DFT results

Formula, Space group, System, expt., Method, Remark, Highest optical phonon frequency at Γ [cm-1]
LuScTe2BrCl, Pmm2, +1.5% biaxial strain in the (001) plane, -, HSE06+D3, without LO-TO splitting, 272
NbNiPt, "C2/c, no. 15", (001)-plane biaxial strain: +4.5%, -, HSE06, without LO-TO splitting, 264
ordered Mg1.5Zn0.5GeO4, "R-3m, no. 166", -, -, r²SCAN, without LO-TO splitting, 768
FrBr2, "C2/m, no. 12", -, -, r²SCAN, without LO-TO splitting, 215
Cr3Ge, Pm-3n, -1.5% biaxial strain in the (111) plane, -, CHGNet 0.3.0 (machine-learned potential), without LO-TO splitting, 201
Mg2Cd5STe6, R3m, "+2.4% biaxial strain in the (0001) plane, other dimensions held", -, HSE06, without LO-TO splitting, 349
CuZr3N4, "I4/mmm, no. 139", -, -, MACE-MPA-0 (machine-learned potential), without LO-TO splitting, 344
PbSi4C5, "I-4, no. 82", -, -, PET-OMAD-S+D3(BJ) (machine-learned potential), without LO-TO splitting, 831
Na2SnGeBr6, R3, -, -, MACE-MPA-0+D3(BJ) (machine-learned potential), without LO-TO splitting, 166
NbCu4, "I4/m, no. 87", -, -, PET-OMat-S (machine-learned potential), without LO-TO splitting, 237
ordered Cs0.5K0.5InPb, "P4mm, no. 99", -, -, r²SCAN, without LO-TO splitting, 127
ordered Hf0.5Ti0.5Mo, "P4/mmm, no. 123", -, -, HSE06, without LO-TO splitting, 271
KTlO2, "R-3m, no. 166", -, -, HSE06, without LO-TO splitting, 445
ordered NaIn0.5Ga0.5H2, "Amm2, no. 38", uniaxial [001] strain of +1.6%, -, HSE06, without LO-TO splitting, 1641
mercury difluoride, "Pnma, no. 62", -, -, r²SCAN, without LO-TO splitting, 384
zinc-blende ZnS, F-43m, +2.25% shear strain between [110] and [001], "unstrained ZnS (F-43m): highest zone-centre phonon = 277.5 cm⁻¹ (16 K, Raman scattering)", BLYP+D3(BJ), without LO-TO splitting, 280
MgZnGeS4, "I-4, no. 82", uniaxial [110] strain of -2.4%, -, PBEsol, without LO-TO splitting, 388
LiZn2GaSe4, "I-42m, no. 121", -, -, SevenNet-l3i5 (machine-learned potential), without LO-TO splitting, 344
gallium antimonate, "F-43m, no. 216", -, -, PBEsol, doubtful: two programs disagree under PBEsol; without LO-TO splitting, 981
Ba2Ag2SeTeF2, "P4mm, no. 99", (100)-plane biaxial strain: +3%, -, r²SCAN, without LO-TO splitting, 247
Lu2Sc3In2N7, "R3m, no. 160", -, -, r²SCAN, without LO-TO splitting, 635
LaRh2Si2N, "I4/mmm, no. 139", (100)-plane biaxial strain: +4.5%, -, HISS, without LO-TO splitting, 840
Rb2TaSBr5, "I4mm, no. 107", -, -, HSE06, without LO-TO splitting, 487
Zr3S4Se2, "C2/m, no. 12", constrained to the Sn3S4Se2 lattice, -, r2SCAN+D3(BJ), without LO-TO splitting, 320
Sc2GeSe, R-3m, -, -, LDA, without LO-TO splitting, 269
BaPdCuGa, "R3m, no. 160", (0001)-plane biaxial strain: -3%, -, PBEsol, without LO-TO splitting, 239
PbO, Pnma, at 2 GPa, -, rVV10, without LO-TO splitting, 473
ordered Sr0.5Ca1.5Zn, "P4mm, no. 99", -, -, BLYP, without LO-TO splitting, 165
L12 TiAl3, Pm-3m, "+1% biaxial strain in the (001) plane, other dimensions held", -, PET-MAD-S 1.6 (machine-learned potential), without LO-TO splitting, 353
D022 TaPd3, "I4/mmm, no. 139", uniaxial [100] strain of +1.2%, -, PET-MAD-S 1.6 (machine-learned potential), without LO-TO splitting, 209
Li2AuAs, "P63/mmc, no. 194", -, -, PBEsol, without LO-TO splitting, 418
In3Al2P5, I-4m2, -, -, r2SCAN+D4, without LO-TO splitting, 434